Simulation summary

Task: estimate the r²SCAN+rVV10 result for potassium bismuth copper sulfide (KBi2CuS4) (Cmc21, No. 36).
Answer: calculated least direct gap 0.83 eV

Q: What does HSE06 hybrid DFT give for pyrochlore Y2Ge2O7 (Fd-3m)?
A: The least vertical distance from the electrons' band to the next, near its edge, in HSE06, up to 5 eV is 1.52 eV.

Q: What does r2SCAN meta-GGA give for a (001) slab of barium cobalt oxide (Ba2CoO4) (Pnma, No. 62)?
A: The adsorption energy of whole H2 in r2SCAN is -0.09 eV.

Task: estimate the r²SCAN+rVV10 result for strontium lead sulfide (SrPb3S4) (R-3m, No. 166).
Answer: shear modulus 33 GPa and Young's modulus 83 GPa

Task: estimate the r2SCAN meta-GGA result for the point defect H_i in intermetallic Pr3MgIn2 (P-3m1, No. 164) (remark: 4f moments left out).
Answer: binding energy of one added H atom 0.35 eV, volume that one added H atom takes up -0.5 Å³ and change of the cell's net moment with one H atom added 0.00 μB

Task: estimate the r2SCAN meta-GGA result for a (001) slab of zinc zirconium nitride (ZnZr6N4) (Cmcm, No. 63).
Answer: surface energy 2.04 J/m²

Q: What does r2SCAN meta-GGA give for intermetallic CeRuRh (Imma, No. 74)?
A: The shear modulus is 41 GPa and the Young's modulus is 114 GPa.

Task: estimate the DFT (PBEsol) result for antiperovskite AlSc3C.
Answer: shear modulus 88 GPa and Young's modulus 207 GPa

Q: What does DFT (PBEsol) give for intermetallic La4PdCu3 (Pmm2, No. 25)?
A: The volume is 24.0 Å³ per atom.

Task: estimate the HSE06 with spin-orbit coupling where it matters, at 300 K result for lead magnesium uranium oxide (Pb2MgUO6) (P21/c, No. 14).
Answer: density-of-states mass of the electrons in HSE06 9.44 mₑ

Q: What does r2SCAN meta-GGA give for calcium indium iodide (CaInI3) (Cmcm, No. 63)?
A: The electronic permittivity by r2SCAN is 4.77.

Task: estimate the r²SCAN, from the Fermi surface result for neodymium scandium silicide (NdScSi) (I4/mmm, No. 139).
Answer: mean plasma frequency 2.22 eV

Task: estimate the r2SCAN meta-GGA result for a (100) slab of barium zinc oxide (Ba4ZnO) (Cmcm, No. 63) (remark: on (100), N next to Ba, H to Ba and Zn).
Answer: barrier to splitting adsorbed NH3 in r2SCAN 0.83 eV, barrier to splitting gaseous NH3 in r2SCAN 0.22 eV, energy of NH3's fragments side by side in r2SCAN -1.53 eV and transition-state energy for splitting NH3 in r2SCAN 0.221 eV

Task: estimate the HSE06 hybrid DFT result for LaCN2F (Cmcm, No. 63).
Answer: calculated band gap 3.95 eV

Q: What does r²SCAN+rVV10 give for NdAsTe (Pnma, No. 62)?
A: The shear modulus is 44 GPa and the Young's modulus is 109 GPa.

Task: estimate the r2SCAN meta-GGA result for intermetallic RuSn2 (I4/mcm, No. 140).
Answer: volume 19.6 Å³ per atom
As measured, it has a volume of 19.37 Å³/atom (diffraction).

Q: What does r2SCAN meta-GGA give for the (101) surface of Tl24MgZn7Cl40 (I-4m2)?
A: The surface energy is 0.18 J/m².

Q: What does r2SCAN meta-GGA give for the (110) surface of Cs2NaGdI6 (Fm-3m)?
A: The surface energy is 0.13 J/m².

Q: What does r2SCAN meta-GGA give for CrSi35C36 (P3m1, No. 156) (remark: the magnetic order is undecided)?
A: The magnetic moment is 0.03 μB per atom.

Task: estimate the RPBE result for the (010) intermetallic ErMgNi surface (Cmcm, No. 63).
Answer: adsorption energy of H by RPBE -0.665 eV, adsorption energy of CO by RPBE -1.65 eV and adsorption energy of H less that of CO by RPBE 0.98 eV

Q: What does HSE06 hybrid DFT give for Bi2SeS2 (Pnma)?
A: The volume is 28.0 Å³ per atom.

Q: What does r2SCAN meta-GGA give for MgSb2O6 (P42/mnm, No. 136)?
A: The calculated least direct gap is 2.11 eV.
As measured, it has a band gap of 4.05 eV (powder, UV-vis diffuse reflectance).

Q: What does r2SCAN meta-GGA give for lutetium cobalt boride (LuCoB4) (Pbam, No. 55)?
A: The shear modulus is 184 GPa and the Young's modulus is 435 GPa.

Task: estimate the r2SCAN meta-GGA result for intermetallic La3Ni (Pnma, No. 62) (remark: the magnetic order is undecided).
Answer: largest atomic moment 0.04 μB, magnetisation 0.04 T and size of the spin polarisation at Fermi level 12 %